Simulation summary

Ca1 O4 Y2 (#227) / DFT-r2SCAN / V/N 15.8 Å3/atom
Ta3Nb2Bi (Cmmm) / r²SCAN+D3(BJ)-ATM / V/N 18.8 Å3/atom
BeZnS2 (P-4m2), -1.5% uniaxial strain along [001] / PET-OMat-S (machine-learned potential) / V/N 17.1 Å3/atom
ordered NbAs₀.₅P₀.₅ (#44) / SevenNet-0 (machine-learned potential) / V/N 17.2 Å3/atom
Au1 Cu2 S4 Sb1 (#121), uniaxial strain ε = -2% along [001] / HSEsol / V/N 20.0 Å3/atom
ordered Sn₀.₇₅Ge₀.₂₅Se (#8) / DFT (LDA) / V/N 29.1 Å3/atom
Ag1 In3 La2 (#8) / DFT-PBEsol / V/N 26.3 Å3/atom
CoB (cobalt monoboride) (#62), +3% equibiaxial strain in (010) / r²SCAN+rVV10 / V/N 7.8 Å3/atom; vs observed: unstrained CoB (Pnma): volume 7.86 Å³/atom (diffraction)
BiSbIn2O6 (Pmn21), -1% uniaxial strain along [001] / DFT-PBEsol / V/N 13.4 Å3/atom
TiTaGe2 (Pmmm) / PET-OMAD-S (machine-learned potential) / V/N 15.9 Å3/atom
Au1 Ni2 Sn2 (#156), at a pressure of 12 GPa / DFT-HSE06 / V/N 15.6 Å3/atom
O8 Ta2 W1 (#8), +2.25% equibiaxial strain in (001) / DFT-PBEsol / V/N 14.3 Å3/atom
Be5 Ti1 (#191) / rMS-RPBEl / V/N 9.6 Å3/atom
LaPtSi3 (I4mm) / DFT-PBEsol / V/N 18.0 Å3/atom
B1 K3 P2 (#15) / vdW-DF / V/N 30.1 Å3/atom; vs observed: volume 29.20 Å³/atom (diffraction)
ordered Sn₀.₂Ge₀.₈S₀.₂Se₀.₈ (#160), uniaxial strain ε = -2% along [0001] / DFT-r2SCAN / V/N 23.9 Å3/atom
ordered KBa₀.₅Sr₀.₅Sb (#115) / SevenNet-l3i5 (machine-learned potential) / V/N 46.0 Å3/atom
Nb3MoRu2 (P4/mmm) / DFT-HSE06 / V/N 15.9 Å3/atom
Ag1 Sb1 Sr2 (#166) / PBEsol+D3(BJ) / V/N 28.2 Å3/atom
As1 Ga1 S1 Zn1 (#160), +2.25% equibiaxial strain in (0001) / DFT-r2SCAN / V/N 22.0 Å3/atom
ordered GaP₀.₇₅As₀.₂₅ (#156), -0.5% equibiaxial strain in (112̄0) / PET-MAD-S 1.6 (machine-learned potential) / V/N 20.7 Å3/atom
CdAs₂ (cadmium diarsenide) (#98), uniaxial strain ε = -2.25% along [110] / DFT-r2SCAN / V/N 25.1 Å3/atom
Ca1 Sn1 Sr1 (#216) / DFT-PBEsol / V/N 38.0 Å3/atom; vs observed: Ca1 Sn1 Sr1 (Pnma): volume 35.12 Å³/atom (diffraction)
ordered In₀.₂₅Ga₀.₇₅As₀.₅Sb₀.₂₅P₀.₂₅ (#6) / DFT-PBEsol / V/N 24.8 Å3/atom
Ir1 Pt1 Ti4 (#123) / vdW-DF2 / V/N 16.7 Å3/atom
ordered Mg₀.₇₅Cd₀.₂₅O (#12) / DFT-r2SCAN / V/N 10.3 Å3/atom
Co1 Si1 V1 (#216), +0.8% equibiaxial strain in (001) / MS2 / V/N 13.2 Å3/atom; vs observed: unstrained Co1 Si1 V1 (Pnma): volume 12.23 Å³/atom (293 K, diffraction)
Mg1 Pb1 Y1 Zn2 (#119) / r²SCAN+SOC / V/N 21.5 Å3/atom
As1 S2 Sb3 Se4 (#8) / PET-OMat-S+D3(BJ) (machine-learned potential) / V/N 24.7 Å3/atom
Al1 As1 Ga2 P2 (#164), at a pressure of 6 GPa / GFN1-xTB (tight binding) / V/N 17.1 Å3/atom
Mo1 Ru1 Ti1 V1 (#216) / DFT-PBEsol / V/N 14.0 Å3/atom
Cs2TiBr4Cl2 (I4/mmm) / DFT-PBEsol / V/N 32.2 Å3/atom